According to PBE+U, NaCdCoF₆ in P321 has a heat of formation of -2.49 eV per atom.
At the DFT-r2SCAN level, Fe₂CuNi₅ in Pmmm (+1% (001) biaxial strain, out-of-plane dimension fixed) shows a calculated bandgap of 0.00 eV.
At the revPBE level, SiGe in P6̄m2 (under uniaxial strain of +0.8% in the [112̄0] direction) (remark: doubtful: the gap is so narrow that the bands may be crossed or inverted) shows a calculated minimum direct band gap of 0.168 eV.
At the DFT-r2SCAN level, GeSb₂Se₂Te₂ in I4̄m2 (under an applied pressure of 2 GPa) shows a V/N of 27.4 Å^3/atom.
At the DFT-PBE level, Pt₂Ni₂Ga₃Al₃ in Pm ((001) in-plane biaxial strain of +3%) shows an a-axis lattice constant of 5.253 Å, a b lattice parameter of 4.290 Å, a c-axis lattice parameter of 7.055 Å, a mass per unit volume of 8.331 g/cm³, an average nearest-neighbour interatomic distance of 2.499 Å and a shortest center-to-vertex distance in the Ni coordination polyhedron of 2.417 Å.
At the HSE06@PBE level, a sheet of Bi₄SeTe₅ (in-plane uniaxial ε = +3.6%, ⊥ shortest lattice translation, other dimensions kept constant) shows an electron affinity (EA) of 4.60 eV.
At the DFT-PBE level, TaNbCN in P6̄ ((112̄0) in-plane biaxial strain of +1.5%) shows an ε_zz (z normal to the (112̄0) plane) of -1.172 %.
According to EDIP (force field), BC8 Si (under an applied pressure of 4.5 GPa) has a lowest ω_opt(Γ) (< 0 if imaginary) of 83.05 cm⁻¹.
According to mBJ, BiScO₃ in R3c ((0001) in-plane biaxial strain of -0.5%) has an effective mass of electrons of 0.72 m_e.
At the PBEsol+D3(BJ)-ATM level, NaMgBi in P4/nmm shows a C33 of 53.47 GPa, a C44 of 9.42 GPa, a Poisson's ratio from the Hill-averaged bulk and shear moduli of 0.284, an aggregate compressional wave velocity V_P of 3.051 km/s, a transverse acoustic velocity v_T in polycrystalline form of 1.676 km/s and a Debye temperature (elastic) of 185.7 K.
According to PET-OMat-S (machine-learned potential), InGaAl₂Sb₄ in P4̄m2 has a C44 of 31.96 GPa, a Poisson's ratio from the Hill-averaged bulk and shear moduli of 0.264, an empirical Vickers hardness estimate of 3.662 GPa, an aggregate compressional wave velocity V_P of 3.988 km/s, a transverse acoustic velocity v_T in polycrystalline form of 2.258 km/s and a Debye temperature (elastic) of 236.3 K.
At the DFT-HSE06 level, CdZnSeTe in R3m shows a calculated minimum direct band gap of 1.684 eV.
At the DFT (LDA) level, MgCd₃O₄ in P3m1 shows a V/N of 14.7 Å^3/atom.
At the AM05 level, Sn4TaGe3 in P3m1 shows a mean density of states in a window of roughly ±0.2 eV centred on E_F of 0.606 states/eV per atom.
In the lab, Au2Bi (Fd-3m) shows a volume of 20.87 Å³/atom (diffraction). At the DFT-PBEsol level, C15 Au₂Bi shows a V/N of 20.9 Å^3/atom.
Experimentally, unstrained Sr2TiO4 (I4/mmm) has a volume of 13.58 Å³/atom (diffraction). According to PW91, Ruddlesden-Popper Sr₂TiO₄ ((110) in-plane biaxial strain of +2%) has a V/N of 14.3 Å^3/atom.
According to revPBE, CuCo2Ni in R-3m has a magnetic moment per atom of 1.00 μB/atom.
According to DFT-PBEsol, a sheet of GeSc₂Se₂Te₂ (remark: without LO-TO splitting) has a highest optical phonon frequency at Γ of 272 cm⁻¹.
At the DFT-PBE level, ZrTi₄N₅ in R3̄m ((101̄0) in-plane biaxial strain of +0.8%) shows an a-axis lattice constant of 3.051 Å, a c-axis lattice parameter of 37.74 Å, a mass per unit volume of 5.736 g/cm³, an average nearest-neighbour interatomic distance of 2.147 Å, a shortest center-to-vertex distance in the Zr coordination polyhedron of 2.261 Å and a largest Zr–ligand distance in the first coordination shell of 2.268 Å.
At the PET-OMat-S (machine-learned potential) level, InPt in Pm-3m (remark: without LO-TO splitting) shows a highest optical phonon frequency at Γ of 117 cm⁻¹.
At the rev-vdW-DF2 level, a sheet of GeBi2Te4 shows a hole effective mass (harmonic mean over directions) of 0.579 m_e and a mean in-plane stiffness (2D Young's modulus) of 76.70 N/m.
In the lab, ZnS (R3m) shows a volume of 19.85 Å³/atom (15-layer polytype, diffraction). According to PBE+D3(BJ), 15R-ZnS in R3m has a V/N of 19.8 Å^3/atom.
According to DFT-PBEsol, In₃Ga₂N₃As₂ in Imm2 (remark: doubtful: it includes the strain energy of another functional's geometry) has a heat of formation of -0.13 eV per atom.
According to TPSS, Nb₃AsP₂ in Cm (Cm site ordering, fraction of unlike pairs = 50%) (remark: doubtful: it includes the strain energy of another functional's geometry) has an E − E(Cm order, 25% unlike pairs) of 3.122 meV atom⁻¹.
At the DFT (LDA) level, ZrGe₅N₈ in R3̄m shows an effective mass of electrons of 0.23 m_e.
According to DFT (LDA), Al₂NP in P6̄m2 (remark: without LO-TO splitting) has a highest optical phonon frequency at Γ of 759 cm⁻¹.
At the DFT-PBEsol level, ZrSi₃O₈ in Cmmm shows a mass per unit volume of 4.617 g/cm³, an average nearest-neighbour interatomic distance of 1.819 Å, an a-axis lattice constant of 6.047 Å, a b lattice parameter of 6.305 Å, a c-axis lattice parameter of 5.726 Å and an average distance from the Zr site to its 6 nearest neighbors of 2.032 Å.
According to SevenNet-0 (machine-learned potential), Co₃NiC₂ in Pm has a lowest ω_opt(Γ) (< 0 if imaginary) of 129.6 cm⁻¹.
At the SevenNet-0 (machine-learned potential) level, NaIO₂Cl₂ in Cmcm (remark: without LO-TO splitting) shows a highest optical phonon frequency at Γ of 807 cm⁻¹.
According to revTPSS, CaCdAsBr in Pmm2 has a heat of formation of -0.85 eV per atom.
According to DFT-r2SCAN, K2NiZnF6 in P4/mmm has a calculated band gap on the k-point mesh, which may exceed the true gap (0 if below 0.1 eV) of 3.32 eV.
At the PET-MAD-S 1.6 (machine-learned potential) level, Ga₄Al₃P₃As₄ in R3m shows a C44 of 37.91 GPa.